Calculated properties

crystal	space group	system	lab value	functional	calculated band gap [eV]
NbS2	No. 186	-	NbS2 (phase not stated): band gap 0 eV (a metal, no gap)	LDA	0.00
InI	-	(001) film, about 12 Å thick	-	HSEsol	1.95
TiSn2S3Se3	No. 146	ultrathin sheet, thickness of 2 layers	-	r2SCAN+D3(BJ)	0.27
γ-AlH3	-	(001) surface, 8.6 Å thick film	bulk AlH3 (R-3c): optical gap 3.72 eV (powder, UV-vis diffuse reflectance absorption edge)	HSE06@PBE	3.31
Nb	-	film, in (110) orientation,, thickness ≈ 12 Å, V substituted for the outermost Nb	-	GGA-PBEsol	0.00
Zn2SnSiO6	No. 146	-	-	GGA-PBE	1.83
YAl3N4	No. 156	(11-20) surface, 4.9 Å thick film	-	HSE06	2.58
HfTiO4	I-4m2	(100) surface, 3.9 Å film	HfTiO4 (orthorhombic, Pbcn): optical gap 3.42 eV (nanostructure, nanocrystalline sputtered film, allowed indirect transition, optical transmission)	HSEsol	5.44
brucite-type H2NiO2	-	ultrathin sheet, thickness of 3 layers	bulk H2NiO2 (P-3m1): band gap 3.5 eV (powder, UV-Vis diffuse reflectance edge)	HSE06	3.11
Ta2AsP	No. 44	(100) surface, 10.1 Å thick film	-	r²SCAN	0.00
MgZn4S5	No. 82	(100) surface, 4.3 Å thick film	-	GGA-PBEsol	2.16
1T-SnS2	-	-	band gap 2.22 eV (single crystal, n-type, grown by chlorine vapor transport)	HSE06	2.32
Al3Co	No. 221	(111) surface, 10.8 Å thick film	-	LDA	0.00
BP	-	(110) film, about 10 Å thick	-	GGA-PBEsol	0.40
NiCu3	R-3m	-	Cu0.75Ni0.25 (alloy, Fm-3m): band gap 0 eV (metallic, no gap)	GGA-PBE	0.00
Ge4S3Se5	No. 5	(100) surface, 15.3 Å thick film	-	HSE06@PBE	2.27